compound & space group & case & functional & remark & result & measured \\
\hline
Hf2Pd3Ag & P4mm & -0.5% uniaxial strain along [001] & PBEsol+SOC & - & average DOS within approximately ±0.2 eV of the Fermi level 0.377 states/eV per atom & - \\
ordered Ba0.5Ca0.5TiO3 & R3 & - & r2SCAN & - & ε(0) 17.1 & - \\
Ti3Fe2Zn & P4/mmm & - & r2SCAN & - & average DOS within approximately ±0.2 eV of the Fermi level 0.351 states/eV per atom & - \\
AgCaAsS4 & I-4 & - & PBEsol & - & formation energy -0.56 eV atom⁻¹ & - \\
TiZnIn2 & P4/mmm & - & r2SCAN & doubtful: differences from other cells or methods may come from unequal k-meshes, smearings or other settings; without LO-TO splitting & highest-frequency Γ mode without LO–TO splitting 239 1/cm & - \\
Ta5Ru & Cmmm & - & PET-OMat-S (machine-learned potential) & without LO-TO splitting & highest-frequency Γ mode without LO–TO splitting 190 1/cm & - \\
W5Al & P4/mmm & - & r2SCAN & without LO-TO splitting & highest-frequency Γ mode without LO–TO splitting 329 1/cm & - \\
rock-salt magnesium oxide & - & +1.5% uniaxial strain along [111] & r2SCAN & - & average volume per atom 9.3 Å³/atom & unstrained MgO (Fm-3m): volume = 9.35 Å³/atom (300 K, diffraction) \\
ScBrI2 & C2/m & - & HSE06+D3 & without LO-TO splitting & highest-frequency Γ mode without LO–TO splitting 265 1/cm & - \\
Ca3MgPBiI2 & Pm & - & r2SCAN & - & hole conductivity effective mass (directional harmonic mean) 0.470 m_0 & - \\
delta-Al3Ni2 & - & +1.5% shear strain between [0001] and [11-20] & r²SCAN+rVV10 & - & theoretical energy gap 0.00 eV & - \\
CdYAuGa & F-43m & - & r2SCAN & doubtful & average DOS within approximately ±0.2 eV of the Fermi level 0.331 states/eV per atom; average Fermi velocity 8.692 10⁵ m/s & - \\
SrRu2Ga3 & P6/mmm & - & LDA & - & average DOS within approximately ±0.2 eV of the Fermi level 0.799 states/eV per atom & - \\
NiNO2F6 & Cmmm & at 1.5 GPa & r²SCAN+D3(BJ) & without LO-TO splitting & highest-frequency Γ mode without LO–TO splitting 2442 1/cm & - \\
SrAu2Al3 & P6/mmm & - & r2SCAN & - & D_calc 7.812 g/cm3; ⟨d_NN⟩ 2.795 Å; a-axis length 5.673 Å; lattice parameter c 4.290 Å; average Au-site bond length (6 nearest neighbors) 2.699 Å & - \\
Ba2H3I & P-3m1 & - & r2SCAN & - & average volume per atom 23.8 Å³/atom & - \\
IrNiPb4 & P4/mmm & - & HSE06 & - & formation energy 0.09 eV atom⁻¹ & - \\
V5Mo & P-3m1 & -1.2% biaxial strain in the (0001) plane & HSE06 & - & average DOS within approximately ±0.2 eV of the Fermi level 0.911 states/eV per atom; E(ε) − E(0) 3.295 meV/atom; average of the two in-plane principal stresses (tension taken as positive) -3.374 GPa & - \\
AgCuMgSnTe4 & I-4 & +2% uniaxial strain along [001], other dimensions held & r2SCAN & - & ⟨d_NN⟩ 2.679 Å; minimum first-shell distance around Te 2.595 Å; maximum first-shell Te–neighbour separation r_max 2.840 Å & - \\
Na2Cu2ZrSe4 & C2/m & - & HSE06 & - & formation energy -1.09 eV atom⁻¹ & - \\
SrRh2As2 & I4/mmm & +1.2% uniaxial strain along [001] & HSE06 & - & average volume per atom 19.8 Å³/atom & - \\
Zr4Cu & I4/mmm & - & r²SCAN+SOC & - & average DOS within approximately ±0.2 eV of the Fermi level 0.854 states/eV per atom & - \\
Pd5Ni & P4/mmm & - & BEEF-vdW & - & transverse sound velocity v_t of the polycrystalline aggregate 2.234 km s⁻¹; Θ_D (elastic) 302.2 K & - \\
SrZnGaGe2 & I-4m2 & - & PET-MAD-S 1.6 (machine-learned potential) & doubtful: it relaxed to a cell whose proportions differ from the given one's by over 8% & average volume per atom 21.3 Å³/atom & - \\
ordered Cd0.75Zn0.25Se & Amm2 & +2.4% shear strain between [010] and [100] & Stillinger-Weber (force field) & - & lowest optical-branch frequency at the BZ center (negative for an imaginary mode) 73.22 1/cm & - \\
ordered Hf0.5Ti0.5N & Pmmn & - & r2SCAN & - & formation energy -1.90 eV atom⁻¹ & - \\
WAlO4 & C2/m & +4.5% shear strain between [100] and [010] & PET-MAD-S 1.6+D3(BJ) (machine-learned potential) & - & E(ε) − E(0) 9.543 meV/atom; shear stress component 6.960 GPa & - \\
ordered Ga0.4Sc0.4Al0.2N & R3m & at 3 GPa & r2SCAN & - & dilatation ΔV/V -1.250 % & - \\
BaMgSF2 & P4mm & - & r2SCAN & - & average volume per atom 18.4 Å³/atom & - \\
NiCu2Sn2 & P-6m2 & - & r2SCAN & - & formation energy -0.06 eV atom⁻¹ & - \\
BiCuO2 & P6_3/mmc & - & HSE06 & - & 50th-percentile optical transition energy 6.549 eV & - \\
TlGa2AlAs4 & I-42m & - & PET-OMAD-S (machine-learned potential) & - & Voigt–Reuss–Hill shear modulus 29.66 GPa; Young's modulus E in the Hill approximation 76.21 GPa; C11 83.77 GPa; C12 45.69 GPa; C13 46.59 GPa; C33 85.97 GPa & - \\